Computed values

Q: What does DFT-PBEsol give for Ag1 Cd1 Cu1 Ge1 S4 [I-4]?
A: The mean electron mass is 0.07 m_e.

Q: What does DFT (r2SCAN) give for C3 Ge2 [Imma]?
A: The volume is 12 Å³/atom.

Task: estimate the DFT-PBEsol result for Hg3 Mg1 Se1 Te3 [R3m] (keeping the MgCd₃SeTe₃ lattice).
Answer: lowest optical phonon at the zone centre (negative if imaginary) 17.62 cm⁻¹

Task: estimate the DFT-PBEsol result for Gd1 Ge1 O1 [C2/m] (keeping the GdSiO lattice).
Answer: highest zone-centre vibration of the computed cell 490.6 cm⁻¹ and largest spin moment on one atom 6.799 μB

Q: What does DFT (r2SCAN) give for Cu1 H6 Ir1 K2 [P-3m1]?
A: The lowest optical phonon at the zone centre (negative if imaginary) is -52.25 cm⁻¹.

Task: estimate the DFT (LDA) result for La3FeSb [P4mm].
Answer: energy of formation -0.6 eV/atom

Q: What does PBEsol+DMFT give for TiNbCN [P4/mmm]?
A: The largest lasting moment of a d shell in the paramagnet is 0.096 μB, the largest instantaneous moment of a d shell is 1.627 μB and the mass enhancement of the quasiparticles is 1.129.

Q: What does r²SCAN+D3(BJ) give for As1 Ga6 N5 [P31m]?
A: The calculated band gap is 1.5 eV.

Task: estimate the rev-vdW-DF2 result for r-BN (P = 4.5 GPa) (remark: without LO-TO splitting).
Answer: top optical phonon 1362 cm-1
In experiments on BN (rhombohedral, ABC stacking, R3m) at ambient pressure, the highest zone-centre phonon is 1366 cm⁻¹ (powder, Raman spectroscopy).

Task: estimate the hybrid DFT (HSE06) result for Ca3 Cl3 S2 Se1 Tl3 [Cm] (uniaxial [100] strain of +2%, laterally clamped).
Answer: calculated band gap 3.3 eV

Task: estimate the DFT (LDA) result for HgZn4Se3Te2 [Imm2].
Answer: mean electron mass 0.05 m_e

Q: What does DFT-PBEsol give for Cs5F4I [C2/m]?
A: The elastic Debye temperature is 128.8 K.